crystal	symmetry	system	functional	remark	result	measured
Ta₃LaO₉	Pnma	-	r2SCAN meta-GGA	-	vibrational free energy (50 K) 68 meV/atom; vibrational free energy (100 K) 66 meV/atom; vibrational free energy (200 K) 56 meV/atom; vibrational free energy (298 K) 39 meV/atom; vibrational free energy (600 K) -48 meV/atom; vibrational free energy (1000 K) -219 meV/atom	-
Y₂BaF₈	P4/mmm	-	r2SCAN meta-GGA	without LO-TO splitting	top optical phonon 460 cm-1	-
GaCuTe₂	R3m	temp. 300 K	r2SCAN+rVV10	metallic, and in good metals electrons carry most of the heat; the lattice part leaves out scattering by electrons, so may be too high	lattice thermal conductivity (a) 10 W/(m K); lattice thermal conductivity (b) 10 W/(m K); lattice thermal conductivity (c) 8.6 W/(m K)	GaCuTe2 (I-42d): thermal conductivity = 8 W/(m K) (polycrystal, 295 K, laser flash with Dulong-Petit heat capacity); GaCuTe2 (chalcopyrite, I-42d): thermal conductivity = 0.064 W/(cm K)
CdS	P6₃mc	-	r2SCAN+rVV10	-	volume 25 Å³/atom	CdS (F-43m): volume = 24.81 Å³/atom (diffraction)